Simulation summary

1. Mg2CdSe3 (Cc, #9), As on the Se site (site 3 of 3), 16.7% As: HSE06 calculated gap between filled and empty levels 0.867 eV
2. Sr2ZnNBi (P21/m), (010) surface, 8.4 Å film: PBEsol ionization potential 3.57 eV
3. Cd2OSe (Pnma, #62), (100) slab, 6.0 Å film: PBEsol+D3 (remark: doubtful: it includes the strain energy of another functional's geometry) surface energy 0.57 J/m2
4. Fr2RbSb (P63/mmc, #194), (0001) slab, 12.0 Å film: r²SCAN+D3(BJ) surface energy 0.17 J/m2
5. MnCu3Al6 (P3m1, #156): LDA density of states within about 0.4 eV of the Fermi level 0.384 states/eV per atom, spin polarisation near the Fermi level -33.28 %, largest spin moment on one atom 1.213 μB
6. TaTcIrAl (F-43m, #216), (110) slab, 10.9 Å film: r²SCAN work function 4.68 eV
7. InGa3Se3S (Pm, #6), 2D sheet, 1 layer: r²SCAN+D3(BJ) (remark: doubtful) electron affinity 3.89 eV
8. MoRu2 (P63/mmc), (0001) surface, 13.0 Å film: r²SCAN surface energy 2.16 J/m2
9. Co2Ni2InSnSb2 (Pmm2): SevenNet-0 (machine-learned potential) transverse speed of sound in a polycrystal 1.988 km/s, elastic Debye temperature 257.9 K
10. Cd8S4SeTe3 (Pm, #6), P on the S site (site 2 of 4), 1 in 8: PBEsol calculated widest gap near the Fermi level 0.203 eV, calculated gap between filled and empty levels 0.000 eV
11. CsGeBrI2 (P1), neutral I-on-Ge antisite, 30-atom cell: PBEsol calculated gap between filled and empty levels 0.000 eV, calculated widest gap near the Fermi level 0.222 eV
12. scheelite-type ScVO4 (I41/a, #88), (101) slab, 4.4 Å film: HISS calculated smallest direct gap 5.842 eV [observed: bulk ScVO4 (I41/amd): optical gap = 3.49 eV (77 K, lowest band of the luminescence excitation spectrum)]
13. NaAlP2Se6, As on the P site in a sheet, 7.14% As: r²SCAN+rVV10 calculated widest gap near the Fermi level 2.392 eV, calculated gap between filled and empty levels 2.392 eV
14. Ag2CdSiSe4 (I-42m), Sb substituting for Cd, 1 in 4: B3LYP calculated gap between filled and empty levels 0.000 eV
15. Zr2PtGa2 (P4/mbm), (100) surface, 16.2 Å film: HISS density of states within about 0.2 eV of the Fermi level 0.354 states/eV per atom
16. MgCo2B2 (I4/mmm, #139): SevenNet-l3i5 (machine-learned potential) formation energy -0.29 eV/atom
17. YNi4Cd (F-43m, #216): r²SCAN density of states within about 0.4 eV of the Fermi level 0.784 states/eV per atom
18. NbNi3 (R-3m, #166), (0001) slab, 12.8 Å film: HSE06 density of states within about 0.2 eV of the Fermi level 0.303 states/eV per atom
19. Ti6Al2C (Fm-3m, #225), (111) slab, 14.1 Å film: LDA (remark: doubtful: it includes the strain energy of another functional's geometry) surface energy 2.19 J/m2
20. TiAu2 (I4/mmm, #139), Mg on the Ti site, 1 in 9: r²SCAN density of states within about 0.4 eV of the Fermi level 0.495 states/eV per atom, spin polarisation near the Fermi level 25.70 %, net spin moment of the cell 2.634 μB, largest spin moment on one atom 0.581 μB
21. Sr2AuZn3 (Imm2, #44): r²SCAN density 6.271 g/cm³, mean distance to the nearest neighbour 2.835 Å, mean distance from Sr to its 16 nearest neighbours 3.626 Å
22. PdTa2S4TeSe (Cm): r²SCAN+D3(BJ) mean distance from Se to its 3 nearest neighbours 2.569 Å, mean distance from Te to its 3 nearest neighbours 2.751 Å
23. Mg3RuPd2Sn3 (P-62m): r²SCAN+rVV10 density of states within about 0.4 eV of the Fermi level 0.401 states/eV per atom
24. CoNi2Al2 (I4/mmm, #139): PBEsol lowest optical phonon at the zone centre (negative if imaginary) 176.5 cm⁻¹